Calculated properties

Ca2ZrPbO6 in P4/mmm by MACE-MPA-0+D3(BJ) (machine-learned potential) => energy of formation -2.49 eV/atom
InGa2P3 in Cm, +2.25% uniaxial strain along [100] by PBEsol => mean electron mass 0.10 m_e
ordered Ga0.2Al0.8P0.2As0.8 in R3m, No. 160, under biaxial strain of -2% in the (0001) plane by GFN1-xTB (tight binding) => energy relative to the unstrained cell 7.877 meV/atom, mean in-plane stress, positive in tension -2.949 GPa
Bi2SbAsSe3Te3, 2D slab, ε_biax = +1% in plane by PBEsol (remark: doubtful) => ionization energy 5.55 eV
BaTaO3 in Pm-3m, +1.5% biaxial strain in the (111) plane by PBE (remark: without LO-TO splitting) => top optical phonon 519 cm-1
CsCl-type AlRu by PBE => density of states within about 0.2 eV of the Fermi level 0.828 states/eV per atom, mean Fermi velocity 5.352 10⁵ m/s, shear modulus (Hill average) 106.8 GPa, Young's modulus (Hill average) 272.6 GPa, elastic constant C11 316.5 GPa, elastic constant C12 146.9 GPa; vs observed: shear modulus = 106 GPa (polycrystal, experimental column of Table 8), Young's modulus = 271 GPa (polycrystal, experimental column of Table 8)
PbSi3C3Sn in P3m1, No. 156, under biaxial strain of -0.8% in the (0001) plane by r²SCAN+rVV10 => strain normal to the (0001) plane 0.097 %
Pd2NiSi6 in I4/mmm, No. 139 by LAK => density of states within about 0.2 eV of the Fermi level 0.287 states/eV per atom